Compound & Space group & experiment & Theory & Volume [Å^3/atom] \\
\hline
CdZnSSe & P3m1 & - & DFT-PBE & 25 \\
lithium aluminium oxide & R-3m & LiAlO2 (P41212): volume = 10.43 Å³/atom (345 K, diffraction) & rigid-ion Morse (force field) & 10 \\